{"formula": "hexagonal NiSe", "sg": "P63/mmc", "case": "at 5 GPa", "xc": "r2SCAN meta-GGA", "remark": "without LO-TO splitting", "highest optical phonon frequency at Γ [cm^-1]": 235}
{"formula": "CdHgSSe", "sg": "P3m1, #156", "xc": "Stillinger-Weber (force field)", "remark": "without LO-TO splitting", "highest optical phonon frequency at Γ [cm^-1]": 357}
{"formula": "WMoS4", "sg": "P-6m2, #187", "case": "biaxial ε_∥ = +1.5%, (0001) plane", "xc": "optB88-vdW", "remark": "without LO-TO splitting", "highest optical phonon frequency at Γ [cm^-1]": 444}
{"formula": "ZrCr3N4", "sg": "Cmmm, #65", "xc": "PET-OMat-S (machine-learned potential)", "remark": "not the ground state; without LO-TO splitting", "highest optical phonon frequency at Γ [cm^-1]": 604}
{"formula": "CSi3", "sg": "P-4m2, #115", "xc": "PET-OMAD-S (machine-learned potential)", "remark": "without LO-TO splitting", "highest optical phonon frequency at Γ [cm^-1]": 648}
{"formula": "Sr2N", "sg": "R-3m, #166", "case": "uniaxially strained by +2.4% along [0001]", "xc": "r2SCAN meta-GGA", "remark": "without LO-TO splitting", "highest optical phonon frequency at Γ [cm^-1]": 366}
{"formula": "Cd5S2Se2Te", "sg": "R3m, #160", "xc": "PET-OMat-S (machine-learned potential)", "remark": "without LO-TO splitting", "highest optical phonon frequency at Γ [cm^-1]": 268}
{"formula": "InFe3O6", "sg": "R3, #146", "xc": "PET-OMat-S (machine-learned potential)", "remark": "without LO-TO splitting", "highest optical phonon frequency at Γ [cm^-1]": 614}
{"formula": "Mg2Cd2S3Se", "sg": "Cmmm", "case": "-2% biaxial strain in the (010) plane", "xc": "PET-OMAD-S (machine-learned potential)", "remark": "without LO-TO splitting", "highest optical phonon frequency at Γ [cm^-1]": 309}
{"formula": "Hg2SeS", "sg": "P-4m2, #115", "case": "biaxial ε_∥ = -3.6%, (100) plane", "xc": "revPBE+D3(BJ)", "remark": "without LO-TO splitting", "highest optical phonon frequency at Γ [cm^-1]": 255}
{"formula": "Pt2CdZn", "sg": "P4/mmm, #123", "xc": "DFT (PBE)", "remark": "without LO-TO splitting", "highest optical phonon frequency at Γ [cm^-1]": 200}
{"formula": "cubic CsHgCl3", "sg": "Pm-3m", "case": "-0.75% uniaxial strain along [110]", "xc": "DFT (PBE)", "remark": "without LO-TO splitting", "highest optical phonon frequency at Γ [cm^-1]": 194}
{"formula": "cubic Ag2O", "sg": "Pn-3m", "case": "-0.5% biaxial strain in the (001) plane", "xc": "DFT (PBEsol)", "remark": "without LO-TO splitting", "highest optical phonon frequency at Γ [cm^-1]": 570, "experiment": "unstrained Ag2O (Pn-3m): highest zone-centre phonon = 540 cm⁻¹ (powder, 300 K, far-infrared absorption)"}
{"formula": "rock-salt TiN", "sg": "Fm-3m", "xc": "LAK", "remark": "without LO-TO splitting", "highest optical phonon frequency at Γ [cm^-1]": 532}
{"formula": "NbV", "sg": "Cmmm, #65", "case": "biaxial ε_∥ = -2.4%, (010) plane", "xc": "DFT (PBE)", "remark": "without LO-TO splitting", "highest optical phonon frequency at Γ [cm^-1]": 239}
{"formula": "CaAgAs", "sg": "P63/mmc", "xc": "DFT (PBE)", "remark": "without LO-TO splitting", "highest optical phonon frequency at Γ [cm^-1]": 224}
{"formula": "TiNbO4", "sg": "P-4m2", "xc": "MACE-MPA-0 (machine-learned potential)", "remark": "without LO-TO splitting", "highest optical phonon frequency at Γ [cm^-1]": 543}
{"formula": "Zr10Al3As3", "sg": "P-62m", "xc": "SevenNet-0 (machine-learned potential)", "remark": "without LO-TO splitting", "highest optical phonon frequency at Γ [cm^-1]": 298}
{"formula": "NbSi4C5", "sg": "P3m1, #156", "xc": "PET-OMAD-S (machine-learned potential)", "remark": "without LO-TO splitting", "highest optical phonon frequency at Γ [cm^-1]": 854}
{"formula": "ThNi2Ge2", "sg": "I4/mmm", "case": "-0.75% biaxial strain in the (001) plane", "xc": "SevenNet-l3i5 (machine-learned potential)", "remark": "without LO-TO splitting", "highest optical phonon frequency at Γ [cm^-1]": 233}
{"formula": "rutile GeO2", "sg": "P42/mnm, #136", "case": "uniaxially strained by +0.8% along [100]", "xc": "rigid-ion Morse (force field)", "remark": "without LO-TO splitting", "highest optical phonon frequency at Γ [cm^-1]": 969, "experiment": "unstrained GeO2 (rutile, P42/mnm): highest zone-centre phonon = 870 cm⁻¹ (B2g Raman)"}
{"formula": "dhcp Ag", "xc": "DFT (PBEsol)", "remark": "without LO-TO splitting", "highest optical phonon frequency at Γ [cm^-1]": 178}
{"formula": "SnSiO4", "sg": "F-43m, #216", "xc": "MACE-MPA-0 (machine-learned potential)", "remark": "without LO-TO splitting", "highest optical phonon frequency at Γ [cm^-1]": 1032}
{"formula": "Li2CuO2", "sg": "Immm, #71", "xc": "r2SCAN meta-GGA", "remark": "without LO-TO splitting", "highest optical phonon frequency at Γ [cm^-1]": 633}